Ga₂O₃ [Pnma], ε_[100] = +1.5%, uniaxial by HSE06+D3(BJ) -> calculated direct band gap 3.452 eV [expt.: unstrained Ga2O3 (β, monoclinic, C2/m): smallest direct gap = 4.76 eV]
CBrF3 [Cmc21], on the lattice of CClF3 by rev-vdW-DF2 -> calculated direct band gap 4.787 eV
ZnCd₂Sn₃O₆ [P4mm], 6 GPa by LDA -> calculated direct band gap 0.519 eV
SrB2O3F2 [P31m] by DD-RSH-CAM -> calculated direct band gap 11.66 eV
α-tetrathiafulvalene (C₆H₄S₄) [P2₁/c] by CAM-B3LYP -> calculated direct band gap 5.169 eV
CSe₂ [Pbcn] by HSE06+D3 -> calculated direct band gap 3.173 eV, direction-averaged hole mass m_h (harmonic mean) 0.958 mₑ
BaRhO₆Br [P312] by HSE06 -> calculated direct band gap 2.090 eV
ordered Al₀.₇₅Ga₀.₂₅N [Pm-3m] by LDA (VWN) -> calculated direct band gap 1.889 eV [expt.: Al0.75Ga0.25N (alloy, wurtzite, P63mc): band gap = 5.25 eV (film, 300 K, deep-UV photoluminescence)]
AgCuMgSiS₄ [I-4] by r2SCAN50 -> calculated direct band gap 5.498 eV
KAu₂P [I-42d], biaxially strained by +0.75% in the (001) plane by B3LYP -> calculated direct band gap 1.982 eV
GaNbF₈ [Amm2], at the lattice parameters of InNbF₈ by HSE06+D3 -> calculated direct band gap 5.683 eV, optical transition energy (median) 12.63 eV
KTP-type RbTiPO₅, 2.5 GPa by DD-r2SCANH -> calculated direct band gap 6.038 eV [expt.: RbTiPO5 (Pna21) at ambient pressure: optical gap = 3.44 eV (along a, polarized transmission)]
In₂Al₄AsPSb₄ [Cm] by HSE06 -> calculated direct band gap 0.344 eV
SnGe₂SiS₈ [P-4] by HSE06 -> calculated direct band gap 3.484 eV, optical transition energy (median) 6.688 eV
HfZrTi₂S₄Se₄ [C2/m] by HISS -> calculated direct band gap 0.824 eV
C₄H₈I₄Sn [P-42₁c] by r2SCAN+D3(BJ)-ATM+SOC -> calculated direct band gap 3.240 eV